Simulation summary

RbLiZnO2 (P3m1) was studied in DFT (PBEsol), where its B0 equals 74 GPa.
Within r2SCAN meta-GGA, monoclinic Ti2Zr4N3 (Cm) (at the lattice parameters of Ti2Nb4N3) is found to have a mean density of states in a window of roughly ±0.2 eV centred on EF of 0.724 states/eV per atom.
cubic CaPb3F8 (Pm-3m) was studied in DFT (PBEsol), where its εs equals 19.5.
Within DFT (PBEsol), trigonal NbTi2C2N (P3m1) (at the lattice parameters of HfTi2C2N) is found to have a ρλ along the c-axis of 13.28 10⁻¹⁶ Ω m².
CdB (R-3m) was studied in r2SCAN+rVV10, where its basal-plane resistivity scaling figure of merit (ρ0λ) equals 8.726 10⁻¹⁶ Ω m² and its ρλ along the c-axis equals 10.68 10⁻¹⁶ Ω m².
tetragonal SrPtAgGe2 (I-4m2) was studied in HSE06 hybrid DFT, where its C33 equals 128.6 GPa, its C44 equals 41.94 GPa, its Poisson's ratio (Voigt–Reuss–Hill average) equals 0.311, its longitudinal acoustic velocity (polycrystalline average) equals 3.911 km/s, its polycrystalline transverse sound velocity equals 2.048 km/s and its Debye temperature derived from elastic moduli equals 248.8 K.
rhombohedral Na2SiSeO6 (R3) (biaxial ε∥ = +1.5%, (11-20) plane) was studied in r2SCAN meta-GGA, where its c-axis lattice parameter equals 16.06 Å, its density ρ equals 3.846 g/cm3, its average nearest-neighbor distance ⟨dNN⟩ equals 1.885 Å, its shortest Si nearest-neighbour distance equals 1.777 Å, its first-shell Si bond distance (max.) equals 1.820 Å and its ε⊥ (normal to the (11-20) plane) equals -0.690 %.
tetragonal K2FeGeTe4 (I-42m) was studied in DFT-LDA, where its magnetization M equals 0.50 Bohr magnetons per atom.
Within TPSS, orthorhombic NbMoAgAl5 (Pmm2) is found to have a mean density of states in a window of roughly ±0.2 eV centred on EF of 0.338 states/eV per atom.
Within DFT-LDA, orthorhombic dicobalt carbide (Co2C) (Pnnm) (+2.4% uniaxial deformation along [100]) is found to have a mean density of states in a window of roughly ±0.2 eV centred on EF of 1.019 states/eV per atom.
orthorhombic La2NiZn (Amm2) (P = 1.5 GPa) was studied in OFR2, where its volume per atom equals 23.8 Å^3/atom.
Within r2SCAN meta-GGA, monoclinic MgCu2SiSeTe3 (Cm) is found to have a lattice constant a of 8.515 Å, a lattice parameter b of 8.530 Å, a c-axis lattice parameter of 7.133 Å, a density ρ of 5.075 g/cm3, an average nearest-neighbor distance ⟨dNN⟩ of 2.471 Å and a β (conventional cell) of 125.9 degrees.
Within DFT (PBEsol), Pb4SeS2Te (C2/m) (remark: doubtful) is found to have a me* of 0.12 m0.
Within DFT (PBEsol), tetragonal TaNbWMo (P4mm) is found to have an electrical resistivity at 300 K of 4.4 uOhm cm.
In the lab, SrNiF6 (R-3m) shows a volume of 12.02 Å³/atom (diffraction). rhombohedral SrNiF6 (R-3m) was studied in SCAN, where its volume per atom equals 11.9 Å^3/atom.
orthorhombic magnesium silicon nitride (biaxial ε∥ = +1.6%, (001) plane) was studied in r2SCAN+D4, where its volume per atom equals 10.7 Å^3/atom.
tetragonal Sr2BaCd (P4mm) was studied in r2SCAN meta-GGA (remark: without LO-TO splitting), where its highest Γ-point phonon frequency equals 98 cm-1.
Within DFT (PBEsol), orthorhombic HfTaMo4 (Cmmm) (at the lattice parameters of TiTaMo4) is found to have a λe-ph of 0.227 and an electronic mean free path ℓ at 300 K of 17.83 nm.
Within PBEsol+SOC, monoclinic Cr2InGaO6 (Pm) (at the lattice parameters of Mo2InGaO6) is found to have a mean density of states in a window of roughly ±0.2 eV centred on EF of 0.328 states/eV per atom, a highest spin magnetic moment among all atomic sites of 2.915 Bohr magnetons and a maximum absolute local orbital moment of 0.042 Bohr magnetons.
LiTaIrGa (F-43m) was studied in MVS, where its reciprocal of the direction-averaged inverse hole effective mass equals 0.343 m0.
orthorhombic Ga4NP2As (Pmm2) was studied in PET-OMAD-S (machine-learned potential), where its E_form equals -0.27 eV/atom.
trigonal Sc3InO6 (P-3m1) was studied in r2SCAN meta-GGA, where its me* equals 0.52 m0.
Within optB88-vdW, tetragonal SrLaRu2Sn2 (P4mm) is found to have a calculated band-gap energy of 0.00 eV.
tetragonal PbCdSn2Sb4 (I-4) (biaxial ε∥ = -0.8%, (001) plane) was studied in PET-OMat-S (machine-learned potential), where its softest optical mode frequency at q = 0 (negative if unstable) equals 20.67 cm-1.